| Compound | Space group | Theory | Remark | Result | observed |
|---|---|---|---|---|---|
| Sc3GeN | Cmcm | DFT-r2SCAN | - | formation enthalpy -1.3 eV atom⁻¹ | - |
| monoclinic La2SnTe4 | C2/m, no. 12 | r2SCAN+rVV10 | - | average volume per atom 39 Å³ per atom | - |
| triclinic ordered SrHf0.25Zr0.75O3 | P-1, no. 2 | DFT-HSE06 | - | calculated energy band gap 5.4 eV | - |
| Li2PaPt2 | R-3m | DFT-r2SCAN | - | average interband ε₂ between 800 and 2500 nm 29 | - |
| monoclinic Cr5NaSe8 | C2/m, no. 12 | DFT-r2SCAN | - | average Bader volume of Na 12.7 Å³; average Bader volume of Cr 10.7 Å³; average Bader volume of Se 29.4 Å³ | - |
| ZrRuPdAl | F-43m | DFT-r2SCAN | elastically unstable | 11 component of the elastic stiffness tensor in Voigt notation 160 GPa; 12 component of the elastic stiffness tensor in Voigt notation 196 GPa; 44 component of the elastic stiffness tensor in Voigt notation 75.3 GPa | - |
| trigonal Cl6NaRbTa | P-31c, no. 163 | r2SCAN+rVV10 | - | net magnetization 0.042 T | - |
| rhombohedral Mn3Mo3Si2 | R32, no. 155 | DFT-r2SCAN | - | average Bader volume of Mo 14.9 Å³; average Bader volume of Mn 11.1 Å³; average Bader volume of Si 14.8 Å³ | - |
| rhombohedral B2CoO6Sn | R-3, no. 148 | r2SCAN+U | - | net spin moment 0.3 μ_B/atom | saturation moment per atom 0.213 μB (powder, in a saturating field, 1.8 K, saturation magnetization in fields up to 14 T) |
| hexagonal FeLuO3 | P63cm, no. 185 | r2SCAN+U | - | calculated energy band gap 1.9 eV | FeLuO3 (P63cm): optical gap 2.0 eV (give or take 0.1, taking the gap as direct, at an unstated temperature, by optical absorption, on a film) |
| tetragonal NSn2Ti4 | I4/mmm, no. 139 | DFT-r2SCAN | - | principal EFG component Vzz at the Sn site -1.85 ×10²¹ V/m²; electric field gradient asymmetry η at the tin nucleus 0.00; principal EFG component Vzz at the N site 1.34 ×10²¹ V/m²; electric field gradient asymmetry η at the nitrogen nucleus 0.00; magnitude of e²qQ/h at the N site 0.663 MHz; highest ν_NQR(N) 0.498 MHz | - |
| orthorhombic CuNa2O2 | Immm, no. 71 | r2SCAN shifted to the HSE06 gap | - | calculated optical absorption onset relative to Eg 0.20 eV; E_onset (direct absorption, α = 10/μm) 2.77 eV; absorption coefficient at 589 nm from direct transitions 0.00 per μm; ideal solar conversion efficiency of a 0.5 micron thick PV cell without phonon-assisted absorption 9.4 % | - |